[r²SCAN+U] triclinic Mn4 O24 Te4 Y2 Zn1 (space group #2): volume = 11.8 Å3/atom
[DFT (r2SCAN)] NaCaCuSi (space group Pmn21): volume = 24.1 Å3/atom
[hybrid DFT (HSE06)] rhombohedral Bi1 In1 La1 N1 (space group #160): volume = 26.0 Å3/atom
[DFT (r2SCAN)] trigonal Cu1 Li24 P4 Zn7 (space group #156): volume = 13.8 Å3/atom
[DFT (r2SCAN)] cubic C4 Hf3 Ta1 (space group #221): volume = 12.1 Å3/atom
[DFT (r2SCAN)] cubic Ba3 Hf4 O12 Sr1 (space group #229), treated as non-magnetic: volume = 14.4 Å3/atom
[DFT (r2SCAN)] tetragonal Cd2 Ni1 Ti4 (space group #139): volume = 17.0 Å3/atom
[DFT (r2SCAN)] MnFe3GeTe2 (space group P63/mmc): volume = 18.3 Å3/atom
[DFT (r2SCAN)] low-temperature LiGaSi₂O₆ clinopyroxene: volume = 10.1 Å3/atom [experimental value: volume = 10.06 Å³/atom (225 K, diffraction)]
[SCAN] HfGeO4 (space group I41/a): volume = 10.3 Å3/atom [experimental value: volume = 10.34 Å³/atom (diffraction)]
[r²SCAN+rVV10] tetragonal Bi4 Ni1 (space group #125): volume = 26.8 Å3/atom
[r²SCAN+rVV10] K16Mg15AlTe16SCl15 (space group P1), no spin: volume = 29.8 Å3/atom